DFT results

[HSE06] Ag3AsO4 (P-43n): V/N = 14.8 Å^3/atom [measured: volume 14.31 Å³/atom (diffraction)]
[the study of adsorption in HSE06+D4 (starting from r2SCAN's structures)] Cu2HgSiTeS3(010) (Cm) (remark: at this coverage): E_ads(H) from HSE06+D4 = 0.27 eV
[r2SCAN] Ca24Ru5WO36 (calcium ruthenium tungsten oxide) (P-1): bulk modulus K = 117 GPa
[r2SCAN+U] Cu2VO3(AsO4) (Cm): total magnetic moment per atom = 0.00 μB/atom
[r2SCAN] CrFeP (chromium iron phosphide) (Pnma): ΔE_f = -0.51 eV per atom
[PBEsol] Zr6Pd7Al16 (Fm-3m): V/N = 16.1 Å^3/atom
[r2SCAN+rVV10] ordered CdSe0.5S0.5 (I-42d): bulk modulus K = 58 GPa
[r2SCAN] Zr5N6 (zirconium nitride) (P6_3/mcm): maximum local magnetic moment = 0.13 μ_B, spontaneous magnetization = 0.00 T, absolute spin polarisation at the Fermi level = 0.00 %, energetic preference for ferromagnetism over the lowest-lying alternative ordering = -12 meV per magnetic atom
[r2SCAN] intermetallic NiCu3Al6 (P3m1): total magnetic moment per atom = 0.00 μB/atom
[r2SCAN] intermetallic FeIr8 (I4/mmm): total magnetic moment per atom = 0.20 μB/atom
[r2SCAN+rVV10] Sc3CuSi2 (scandium copper silicide) (Pnma): total magnetic moment per atom = 0.00 μB/atom
[r2SCAN+rVV10, harmonic] Ag2BeSiS4 (I-4): lowest Γ-point optical phonon frequency (r2SCAN, negative if imaginary) = 36 cm⁻¹, r2SCAN frequency of the highest-lying Γ phonon before the LO-TO correction = 531 cm⁻¹, min. cell-doubling phonon freq. (r2SCAN, imaginary as negative) = 34 cm⁻¹, wavenumber of the largest imaginary mode at the r²SCAN level (written as negative, 0 if absent) = 0 cm⁻¹, maximum phonon frequency (r2SCAN) = 577 cm⁻¹, mode-averaged phonon frequency ω_avg from the r2SCAN meta-GGA = 262 cm⁻¹
[r2SCAN] A15 Mo3Ge(210): surface formation energy = 2.66 J/m2
[r2SCAN] monoclinic ZnP2: bulk modulus K = 76 GPa [measured: bulk modulus 64.5 GPa (single crystal, ultrasonic velocities)]
[r2SCAN] Be2Si2As3P(30-1) (C2) (remark: on (30−1), next to As and Si): E_ads(dissociated H2, adjacent fragments, r2SCAN) = -1.41 eV
[r2SCANh] LuCrO4 (lutetium chromium oxide) (I4_1/amd): maximum local magnetic moment = 0.79 μ_B, spontaneous magnetization = 0.15 T, energetic preference for ferromagnetism over the lowest-lying alternative ordering = 3 meV per magnetic atom
[HSE06] Mg3MoO6 (magnesium molybdenum oxide) (R3): ΔE_f = -2.45 eV per atom
[RPBE] ordered InSe0.75S0.25(11-20) (P6_3mc): DFT (RPBE) adsorption energy for C* = 4.41 eV
[r2SCAN] Sr2La8SnSi5O26(100) (P1): surface formation energy = 0.90 J/m2
[r2SCAN] intermetallic Co7Ir (Fm-3m): mass density = 10.91 g/cm^3, formation energy ΔE_cp relative to the most competing phases = 12 meV/atom, cohesion energy = 5.01 eV per atom, N(E_F) = 0.68 per eV per atom
[r2SCAN] LiNi3O4 (lithium nickel oxide) (P-1): mass density = 5.90 g/cm^3, formation energy ΔE_cp relative to the most competing phases = 15 meV/atom, cohesion energy = 4.71 eV per atom, N(E_F) = 0.07 per eV per atom
[r2SCAN+rVV10] HfCuGeAs (P4/nmm): ΔE_f = -0.58 eV per atom
[r2SCAN+rVV10] LiCd24Be7Se32 (P-43m): V/N = 25.3 Å^3/atom
[r2SCAN] ScMoN2 (scandium molybdenum nitride) (P6_3/mmc): mass density = 6.72 g/cm^3, cohesion energy = 6.03 eV per atom, N(E_F) = 0.758 per eV per atom
[HSE06 with spin-orbit coupling] Cs3InAs2 (cesium indium arsenide) (Ibam): calculated band gap = 1.16 eV
[r2SCAN] AcGaN (actinium gallium nitride) (P4/nmm), (110) slab: workfunction = 2.17 eV
[r2SCAN+rVV10] PbAc2I2 (lead actinium iodide) (R-3m): total magnetic moment per atom = 0.00 μB/atom
[r2SCAN+rVV10] Y2Te3 (yttrium telluride) (Fddd), temperature: 300: κ_L along the highest-κ direction at 300 K (r2SCAN, BTE) = 3.11 W m-1 K-1, average lattice thermal conductivity κ_L at 300 K without isotope scattering (Boltzmann transport equation, r2SCAN) = 2.92 W m-1 K-1, τ_4ph⁻¹/τ_tot⁻¹ for heat-carrying modes (r2SCAN-BTE, T = 300 K) = 5.4 %, phonon mean free path at 50% cumulative lattice thermal conductivity at 300 K (BTE, r2SCAN) = 73.5 nm, BTE-calculated LTC along the a axis at 300 K using r2SCAN = 2.81 W m-1 K-1, lattice thermal conductivity along the b axis at 300 K (BTE, r2SCAN) = 3.11 W m-1 K-1
[r2SCAN+rVV10] intermetallic RbNa2Bi(001) (Pmmn): surface formation energy = 0.34 J/m2
[r2SCAN] Ti3N2 (titanium nitride) (R-3c), (01-12) slab: workfunction = 3.11 eV
[r2SCAN] LaNi2AsN (Cmcm): bulk modulus K = 148 GPa
[r2SCAN] Y3RuGe3 (yttrium ruthenium germanide) (C2/m): modulus of elasticity in shear = 61 GPa, Young's modulus (Y) = 151 GPa